At the PBEsol level, TiRuNiAl in F-43m shows an average volume per atom of 13.1 Å3/atom.

According to AM05, MgGeTe2 in R-3m (remark: doubtful: the gap is so narrow that the bands may be inverted) has a directionally averaged hole effective mass (harmonic mean) of 0.720 mₑ.

At the MACE-MPA-0 (machine-learned potential) level, the Sc-Ti-Ni-Al compound ScTiNi4Al2 in P4/mmm (remark: without LO-TO splitting) shows a highest optical phonon frequency at Γ of 319 cm⁻¹.

At the r2SCAN level, the Pd-Fe-Zn compound Pd3FeZn2 in P4/mmm (remark: without LO-TO splitting) shows a highest optical phonon frequency at Γ of 240 cm⁻¹.

At the r2SCAN level, scandium magnesium oxide (Sc3MgO) in Pm-3m shows an average volume per atom of 18.0 Å3/atom.

At the PET-MAD-S 1.6 (machine-learned potential) level, zincite (zinc(II) oxide) (-0.8% biaxial strain in the (10-10) plane) shows an average volume per atom of 11.7 Å3/atom. Measurements on unstrained ZnO (P63mc) find a volume of 11.90 Å³/atom (293 K, diffraction).

At the WC level, barium silver nitride (Ba2AgN) in R3m shows a directionally averaged hole effective mass (harmonic mean) of 0.660 mₑ.

At the r2SCAN level, Sc3Bi2S in Immm shows an average volume per atom of 23.9 Å3/atom.

At the PBEsol level, the Ti-Cu compound Ti3Cu in Immm shows a K0 of 128 GPa.

According to MACE-MPA-0 (machine-learned potential), scandium selenide (Sc2Se) in P4/nmm has a lowest optical-branch frequency at the BZ center (negative for an imaginary mode) of 74.51 cm⁻¹.

At the r2SCAN level, HfTiSi2O8 in C222 (-2.25% uniaxial strain along [010], other dimensions held) shows a calculated lowest direct bandgap of 2.832 eV.

At the r2SCAN level, BaAgSeF in P4/nmm (+3% uniaxial strain along [100]) shows a lowest optical-branch frequency at the BZ center (negative for an imaginary mode) of 44.34 cm⁻¹.

At the HSE06 level, titanium aluminum carbide (TiAlC2) in P4/mmm shows an electronic DOS in a window of about ±0.2 eV centered on the Fermi energy of 0.447 states/eV per atom, a ⟨vF⟩ of 4.772 10⁵ m/s, a Voigt–Reuss–Hill shear modulus of 117.0 GPa, a Young's modulus (Voigt–Reuss–Hill average) of 301.2 GPa, a C11 of 376.2 GPa and a C12 of 190.8 GPa.

According to PET-OMAD-S (machine-learned potential), rubidium yttrium indium sulfide (RbY2InS4) in P-6m2 has a K0 of 47 GPa.

At the GFN1-xTB (tight binding) level, hexagonal-diamond germanium shows an average volume per atom of 24.4 Å3/atom. In the lab, Ge (Fd-3m) shows a volume of 22.64 Å³/atom (298 K, diffraction).

According to r2SCAN, Sc2Te2S in C2/c has a formation enthalpy of -1.62 eV per atom.